Computed values

Formula & Space group & Case & Method & Remark & Result & experiment \\
\hline
cubic AlP & - & - & PBE+D3 & - & ε_s 10.3 & static permittivity = 9.8 (compilation) \\
TaGe2 & P6222 & - & DFT-PBE & - & D(E) averaged from about 0.2 eV below to about 0.2 eV above E_F 0.375 states/eV per atom & - \\
TlGaSeTe & P-6m2 & +3% biaxial strain in the (0001) plane, other dimensions held & PBE+D3(BJ) & - & E_strained − E_unstrained 12.35 meV atom⁻¹; avg. in-plane stress (+ = tension) 2.106 GPa & - \\
In3GaN3As & P3m1 & -1% biaxial strain in the (11-20) plane & GFN1-xTB (tight binding) & without LO-TO splitting & highest-frequency Γ mode without LO–TO splitting 456 cm⁻¹ & - \\
In5P4As & I-4 & - & DFT-PBE & doubtful: the gap is so narrow that the bands may be inverted & electron effective mass m* 0.02 mₑ & - \\
LiMg2Tl & Fm-3m & - & PET-OMAD-S (machine-learned potential) & - & mean atomic volume 20.5 Å³ per atom & volume = 19.97 Å³/atom (diffraction) \\
W3Mo & R-3m & - & DFT-r2SCAN & - & mean atomic volume 15.7 Å³ per atom & - \\
LaYRu6Sn4 & P6/mmm & - & WC & - & net magnetic moment μ 0.11 Bohr magnetons per atom & - \\